| compound | symmetry | case | method | remark | result | expt. |
|---|---|---|---|---|---|---|
| VHfO₄ | Pmn2₁ | - | GGA-PBE | - | magnetic moment 0.17 μB per atom | - |
| GeSe₂ | - | isolated sheet | GGA-PBEsol | - | lowest optical phonon at the zone centre (negative if imaginary) 99.67 cm⁻¹ | - |
| ScLuSi₂O₇ | C2 | biaxially strained by +1.6% in the (010) plane, cell otherwise fixed | GGA-PBEsol | doubtful: the differences between the cells may be largely numerical noise or rounding | electron effective mass 2.25 electron masses | - |
| CoRuNi2Ge4 | Pm | - | PET-OMat-S (machine-learned potential) | - | formation energy -0.25 eV per atom | - |
| GaV₆Si | Pm3̄ | -1.5% equibiaxial strain in (001) | GGA-PBEsol | - | density 6.585 g/cm³; mean distance to the nearest neighbour 2.349 Å; shortest distance from Si to its first shell of neighbours 2.582 Å; longest distance from Si to its first shell of neighbours 2.623 Å; strain normal to the (001) plane 1.813 % | - |
| GaIn₂SbAs₄ | I4̄ | - | rev-vdW-DF2 | - | formation energy -0.01 eV per atom | - |
| CuF2 | - | sheet, +2.4% biaxial strain in its plane | RPBE+D3 | - | calculated band gap 0.72 eV | - |
| Ni₃CrGe₂ | Pnma | - | GGA-PBE | - | volume 12.7 Å³ per atom | - |
| W3TeO12 | Amm2 | - | GGA-PBEsol | - | density 6.574 g/cm³; mean distance to the nearest neighbour 1.869 Å; lattice constant a 5.365 Å; lattice constant b 10.73 Å; lattice constant c 7.648 Å; mean distance from the Te site to its 5 nearest neighbours 1.899 Å | - |
| 3R-RhCuO₂ | - | +3.6% equibiaxial strain in (0001) | GGA-PBE | - | energy relative to the unstrained cell 18.40 meV/atom; mean in-plane stress, positive in tension 6.834 GPa | - |
| SiS₂ | C2 | - | MACE-MPA-0 (machine-learned potential) | - | volume 26.8 Å³ per atom | SiS2 (I-42d): volume 21.34 Å³/atom (diffraction) |
| Ga₂In₂Se₃Te | P3m1 | - | HSE06@PBE | - | calculated band gap 0.76 eV | - |
| TiHfSr₂O₆ | Amm2 | -3% [010] uniaxial strain | SevenNet-0 (machine-learned potential) | - | volume 13.3 Å³ per atom | - |
| MnSe | R-3m | on the lattice of MnS | GGA-PBE | - | magnetic moment 0.00 μB per atom | - |
| ordered Sn₀.₇₅Si₀.₂₅O₂ | Cmmm | - | GGA-PBE | - | formation energy -1.81 eV per atom | - |
| TaMoSe₂Te₂ | P3m1 | - | rev-vdW-DF2 | - | volume 23.6 Å³ per atom | - |
| Zn₄SSe₂Te | Cm | - | PET-OMAD-S (machine-learned potential) | - | shear modulus (Hill average) 27.86 GPa; Young's modulus (Hill average) 72.55 GPa; Poisson's ratio (Hill average) 0.302; longitudinal speed of sound in a polycrystal 4.317 km/s; transverse speed of sound in a polycrystal 2.300 km/s; elastic Debye temperature 269.7 K | - |
| NiCo₂Fe | P3m1 | - | GGA-PBE | - | magnetic moment 1.58 μB per atom | - |
| AuCu₂ | P6₃/mmc | pressure: 6 GPa | EAM (force field) | - | volume 13.1 Å³ per atom | - |
| orthorhombic ZnSiN2 | Pna21 | +3% uniaxial strain along [010], other dimensions held | PBE+D3(BJ) | - | electron effective mass 0.32 electron masses | - |
| Ag11CuSn4 | Pm | - | SevenNet-0 (machine-learned potential) | - | shear modulus (Hill average) 11.01 GPa; Young's modulus (Hill average) 31.48 GPa | - |
| ordered NiSe₀.₅Te₀.₅ | P6̄m2 | - | GGA-PBEsol | doubtful | density 8.275 g/cm³ | - |
| Zr₂BaSrO₆ | P4/mmm | shear strain of +4.5% between the [001] and [100] directions | GGA-PBEsol | doubtful | hole mass (harmonic mean over directions) 1.232 m_e | - |
| Ga2Al2GeO8 | C2/m | +1% uniaxial strain along [010], other dimensions held | PET-MAD-S 1.6 (machine-learned potential) | - | energy relative to the unstrained cell 1.214 meV/atom; uniaxial stress, positive in tension 3.796 GPa | - |
| MgKSb | P4/nmm | at the lattice parameters of KMgBi | GW (G0W0@PBE) | - | calculated smallest direct gap 1.605 eV | - |
| Fe₂Tl₂Na₂O₇ | P3̄m1 | - | PBE+U | - | lattice constant a 5.747 Å; lattice constant c 7.589 Å | - |
| hexagonal perovskite NiRbCl₃ | - | +2% [0001] uniaxial strain | PBE+U | - | calculated band gap 2.85 eV | - |
| Na₂O | Pnma | +1% [100] uniaxial strain | GGA-PBE | - | calculated band gap 1.78 eV | - |
| InNaPCl | P2/m | pressure: 3 GPa | PET-MAD-S 1.6 (machine-learned potential) | - | volume 21.6 Å³ per atom | - |
| Ti₂HfSiO₈ | Pm | - | GLLB-SC | - | electron effective mass 1.53 electron masses | - |
| InGa2Al2N5 | R3m | +1.5% uniaxial strain along [1-100] | GGA-PBEsol | - | lattice constant a 3.240 Å; lattice constant c 39.58 Å; density 5.291 g/cm³; mean distance to the nearest neighbour 1.933 Å; shortest distance from Al to its first shell of neighbours 1.863 Å; longest distance from Al to its first shell of neighbours 1.957 Å | - |
| Cd₂Mg₂SeTe₃ | Fmm2 | - | PET-OMAD-S+D3(BJ) (machine-learned potential) | - | lowest optical phonon at the zone centre (negative if imaginary) 33.07 cm⁻¹ | - |